Computed values

At the DFT-r2SCAN level, orthorhombic CoMnSi shows a volume of 12.0 Å^3/atom. Experimentally, it has a volume of 12.27 Å³/atom (diffraction).
At the r2SCAN+rVV10 level, Ta$_{3}$Sb$_{5}$O$_{15}$ [Pnc2] shows a volume of 14.4 Å^3/atom.
At the r2SCANh level, ZnMg$_{15}$C$_{8}$ [F$\bar{4}$3m] shows a volume of 13.1 Å^3/atom.
At the DFT-r2SCAN level, Cd$_{16}$OS$_{16}$ [Cm] (no spin) shows a volume of 24.9 Å^3/atom.
According to r2SCAN+rVV10, PdMg$_{4}$Y [Cmcm] has a volume of 22.5 Å^3/atom.
At the r2SCANh level, NbLa$_{12}$Sb$_{3}$O$_{28}$ [C2/m] shows a volume of 14.9 Å^3/atom.
At the DFT-r2SCAN level, ZnPdSr [Pnma] (no spin) shows a volume of 22.2 Å^3/atom.
At the DFT-r2SCAN level, Pa3Ni4Si4 [Immm] shows a volume of 16.3 Å^3/atom.